First-principles data

* ferrite (Fe), (001)-plane biaxial strain: +2%: revTPSS electronic DOS in a window of about ±0.2 eV centered on the Fermi energy 0.933 states/eV per atom, mean carrier speed at the Fermi energy 4.002 10⁵ m/s, spin polarisation in the vicinity of the Fermi level 44.28 %, highest spin magnetic moment among all atomic sites 2.186 Bohr magnetons, strain-induced change in total energy 8.364 meV/atom, direction-averaged in-plane stress σip (positive for tension) 6.180 GPa [measured: unstrained Fe (bcc, Im-3m): ordered moment = 2.2 μB (for Fe, 0 K, neutron diffraction)]
* Mo₇W (space group Im3̄m, No. 229): DFT (PBE) (remark: doubtful) electronic DOS in a window of about ±0.2 eV centered on the Fermi energy 0.555 states/eV per atom
* L10 TiGa: optB88-vdW electronic DOS in a window of about ±0.2 eV centered on the Fermi energy 0.706 states/eV per atom, mean carrier speed at the Fermi energy 4.248 10⁵ m/s
* TaZr2C2N (space group P3m1): TPSS electronic DOS in a window of about ±0.2 eV centered on the Fermi energy 0.298 states/eV per atom
* Sn₃S₄Se₂, free-standing 2D crystal, in the unit cell of Mo₃S₄Se₂: DFT (PBEsol) electronic DOS in a window of about ±0.2 eV centered on the Fermi energy 0.275 states/eV per atom
* TaHfSe4 (space group P-6m2), on the lattice of TaMoSe4: r²SCAN+D3(BJ) electronic DOS in a window of about ±0.2 eV centered on the Fermi energy 0.395 states/eV per atom
* TaNbO2S2 (space group Cm): rev-vdW-DF2 electronic DOS in a window of about ±0.2 eV centered on the Fermi energy 0.434 states/eV per atom
* LaMnCo (space group Imma, No. 74), (001)-plane biaxial strain: +3%: DFT (PBEsol) electronic DOS in a window of about ±0.2 eV centered on the Fermi energy 0.949 states/eV per atom, spin polarisation in the vicinity of the Fermi level -15.49 %, highest spin magnetic moment among all atomic sites 2.807 Bohr magnetons
* purple plague (AuAl₂) (space group Fm3̄m, No. 225): DFT (PBE) electronic DOS in a window of about ±0.2 eV centered on the Fermi energy 0.306 states/eV per atom, mean carrier speed at the Fermi energy 10.88 10⁵ m/s, Hill shear modulus 38.29 GPa, aggregate Young's modulus Y (VRH) 102.4 GPa, c11 139.9 GPa, c12 87.62 GPa
* NbPF (space group P6̄m2, No. 187): r²SCAN+rVV10 electronic DOS in a window of about ±0.2 eV centered on the Fermi energy 0.410 states/eV per atom
* RuB2 (space group Pmmn), +2.4% biaxial strain in the (001) plane: r2SCAN meta-GGA electronic DOS in a window of about ±0.2 eV centered on the Fermi energy 0.191 states/eV per atom, strain-induced change in total energy 19.20 meV/atom, direction-averaged in-plane stress σip (positive for tension) 13.69 GPa
* WNbVSi₆ (space group P2, No. 3), ε_[001] = -1.6%, uniaxial: DFT (PBE) electronic DOS in a window of about ±0.2 eV centered on the Fermi energy 0.390 states/eV per atom, strain-induced change in total energy 4.025 meV/atom, tension-positive uniaxial stress -5.729 GPa
* RuNi₆Al (space group P4/mmm, No. 123), ε_[110] = +0.8%, uniaxial: DFT (PBE) electronic DOS in a window of about ±0.2 eV centered on the Fermi energy 1.079 states/eV per atom, spin polarisation in the vicinity of the Fermi level -19.71 %, highest spin magnetic moment among all atomic sites 1.305 Bohr magnetons, strain-induced change in total energy 0.276 meV/atom, tension-positive uniaxial stress 1.091 GPa
* L10 FeNi (space group P4/mmm): LDA (VWN) electronic DOS in a window of about ±0.2 eV centered on the Fermi energy 0.699 states/eV per atom, mean carrier speed at the Fermi energy 4.224 10⁵ m/s, spin polarisation in the vicinity of the Fermi level -21.40 %, highest spin magnetic moment among all atomic sites 2.472 Bohr magnetons [measured: FeNi (alloy, Fm-3m): ordered moment = 2.6 μB (for Fe, neutron diffuse scattering)]
* δ′-Ti₂N: SCAN electronic DOS in a window of about ±0.2 eV centered on the Fermi energy 0.402 states/eV per atom
* TiSe (space group P6₃/mmc, No. 194), (0001)-plane biaxial strain: +1.2%: rev-vdW-DF2 electronic DOS in a window of about ±0.2 eV centered on the Fermi energy 0.696 states/eV per atom, strain-induced change in total energy 2.485 meV/atom, direction-averaged in-plane stress σip (positive for tension) 1.967 GPa
* PtAuSn₂ (space group P3̄m1, No. 164): DFT (PBEsol) electronic DOS in a window of about ±0.2 eV centered on the Fermi energy 0.438 states/eV per atom, mean carrier speed at the Fermi energy 7.779 10⁵ m/s
* Ta₄CN₃ (space group R3̄m, No. 166), under 2.5 GPa pressure: DFT (PBE) electronic DOS in a window of about ±0.2 eV centered on the Fermi energy 0.355 states/eV per atom
* VSnSe₄ (space group P2/m, No. 10): PBE+D3(BJ) electronic DOS in a window of about ±0.2 eV centered on the Fermi energy 0.558 states/eV per atom, spin polarisation in the vicinity of the Fermi level 48.06 %, highest spin magnetic moment among all atomic sites 0.931 Bohr magnetons
* Hf₂Rh (space group I4/mcm, No. 140), (100)-plane biaxial strain: -1%: r2SCAN meta-GGA electronic DOS in a window of about ±0.2 eV centered on the Fermi energy 1.161 states/eV per atom, strain-induced change in total energy 1.207 meV/atom, direction-averaged in-plane stress σip (positive for tension) -0.788 GPa
* NbW (space group Pm3̄m, No. 221): DFT (PBEsol) electronic DOS in a window of about ±0.2 eV centered on the Fermi energy 0.578 states/eV per atom, mean carrier speed at the Fermi energy 8.311 10⁵ m/s, Hill shear modulus 87.68 GPa, aggregate Young's modulus Y (VRH) 235.5 GPa, ΔE relative to Cmmm 8.50 meV/atom
* Au2In (space group Amm2): vdW-DF electronic DOS in a window of about ±0.2 eV centered on the Fermi energy 0.307 states/eV per atom
* B2 YRh, -2.25% strain along the [001] axis, no transverse cell relaxation: DFT-LDA electronic DOS in a window of about ±0.2 eV centered on the Fermi energy 0.501 states/eV per atom, strain-induced change in total energy 4.128 meV/atom, tension-positive uniaxial stress -3.743 GPa
* WReS₆ (space group P4/mmm, No. 123): DFT (PBEsol) electronic DOS in a window of about ±0.2 eV centered on the Fermi energy 0.783 states/eV per atom
* CdZnPb (space group P6̄m2, No. 187), under 8 GPa pressure: DFT (PBE) electronic DOS in a window of about ±0.2 eV centered on the Fermi energy 0.406 states/eV per atom
* SrPd₂AsBi (space group I4mm, No. 107), in the unit cell of SrPd₂AsSb: DFT (PBEsol) electronic DOS in a window of about ±0.2 eV centered on the Fermi energy 0.380 states/eV per atom
* BaPd2P2 (space group P4/mmm): DFT (PBE) electronic DOS in a window of about ±0.2 eV centered on the Fermi energy 0.276 states/eV per atom
* Nb₃Mo₃Al₂ (space group Pmm2, No. 25), +1.6% strain along the [100] axis, no transverse cell relaxation: DFT (PBEsol) electronic DOS in a window of about ±0.2 eV centered on the Fermi energy 0.927 states/eV per atom, strain-induced change in total energy 3.975 meV/atom, tension-positive uniaxial stress 5.280 GPa
* hexagonal InFeO₃ (space group P6₃/mmc, No. 194): DFT (PBEsol) electronic DOS in a window of about ±0.2 eV centered on the Fermi energy 0.532 states/eV per atom, spin polarisation in the vicinity of the Fermi level 32.15 %, highest spin magnetic moment among all atomic sites 3.679 Bohr magnetons
* EuNb₂O₆ (space group P4/mmm, No. 123), ε_[001] = +2%, uniaxial: DFT (PBEsol) (remark: doubtful) electronic DOS in a window of about ±0.2 eV centered on the Fermi energy 0.546 states/eV per atom, spin polarisation in the vicinity of the Fermi level 81.06 %
* CaCuP (space group P6₃/mmc, No. 194), (0001)-plane biaxial strain: +1.5%: DFT (PBE) electronic DOS in a window of about ±0.2 eV centered on the Fermi energy 0.048 states/eV per atom
* CoCuSi₄ (space group R3̄m, No. 166), +4.5% (0001) biaxial strain, out-of-plane dimension fixed: DFT (PBE) electronic DOS in a window of about ±0.2 eV centered on the Fermi energy 0.331 states/eV per atom, strain-induced change in total energy 50.51 meV/atom, direction-averaged in-plane stress σip (positive for tension) 11.45 GPa